Calculated properties

Formula & Symmetry & Case & measured & Functional & Remark & Highest zone-center phonon [cm-1] \\
\hline
HgSe & #62 & -1.5% biaxial strain in the (100) plane & unstrained HgSe (F-43m): highest zone-centre phonon = 133 cm⁻¹ (90 K, Raman scattering) & rVV10 & without LO-TO splitting & 184 \\
ordered Cd0.75Zn0.25Se & #38 & +2.4% shear strain between [010] and [100] & - & Stillinger-Weber (force field) & without LO-TO splitting & 303 \\
AlIn2PAs2 & #8 & - & - & PBEsol & without LO-TO splitting & 407 \\
O & #63 & - & - & PET-OMat-S+D3(BJ) (machine-learned potential) & without LO-TO splitting & 1575 \\
Zn6TiZrY4 & #12 & - & - & SevenNet-l3i5 (machine-learned potential) & without LO-TO splitting & 177 \\
SnTi2 & #194 & -1.5% biaxial strain in the (0001) plane & - & r2SCAN & without LO-TO splitting & 285 \\
RhLa2 & #166 & -1.6% biaxial strain in the (0001) plane & - & r2SCAN & without LO-TO splitting & 129 \\
InAuRa2O4 & #123 & -0.75% biaxial strain in the (110) plane & - & r2SCAN & without LO-TO splitting & 654 \\
AuPtW & #129 & - & - & MACE-MPA-0 (machine-learned potential) & without LO-TO splitting & 163 \\
Cu3N & #221 & +3% uniaxial strain along [111], other dimensions held & Cu3N (cubic anti-ReO3, Pm-3m): highest zone-centre phonon = 629.1 cm⁻¹ (film, FTIR reflectivity and transmissivity) & PBEsol & without LO-TO splitting & 649 \\
Cd3PbSeTe3 & #25 & - & - & r2SCAN & without LO-TO splitting & 162 \\
CaSrBaAs2 & #36 & - & - & PET-OMAD-S (machine-learned potential) & without LO-TO splitting & 234 \\
Au2AsPO8 & C2 & +1.2% uniaxial strain along [010] & - & PBEsol & without LO-TO splitting & 1011 \\
TiPtCu2 & I4/mmm & - & - & PBEsol & without LO-TO splitting & 265 \\
Hg2Au2Ba3As4 & #164 & - & - & MACE-MPA-0 (machine-learned potential) & without LO-TO splitting & 150 \\
rock-salt HfN & #225 & +1.8% shear strain between [110] and [001] & - & PBEsol & without LO-TO splitting & 504 \\
GaLiO2 & #122 & - & - & PBEsol & without LO-TO splitting & 681 \\
HfCo2Si2 & #139 & - & - & PET-OMat-S (machine-learned potential) & without LO-TO splitting & 510 \\
CaCs2H2F2 & #139 & - & - & r²SCAN+D3(BJ) & without LO-TO splitting & 950 \\
rock-salt ScN & #225 & - & ScN (Fm-3m): highest zone-centre phonon = 340.7 cm⁻¹ (film, spectroscopic ellipsometry) & r2SCAN & without LO-TO splitting & 301 \\
YSbO3 & R3m & - & - & MACE-MPA-0 (machine-learned potential) & without LO-TO splitting & 643 \\
V2S5 & #11 & +1% biaxial strain in the (001) plane, other dimensions held & - & r²SCAN+D3(BJ) & without LO-TO splitting & 560 \\
RuNO2F6 & #65 & - & - & LDA & without LO-TO splitting & 2405 \\
ZnPb3Se2Te2 & #160 & - & - & PET-MAD-S 1.6 (machine-learned potential) & without LO-TO splitting & 152 \\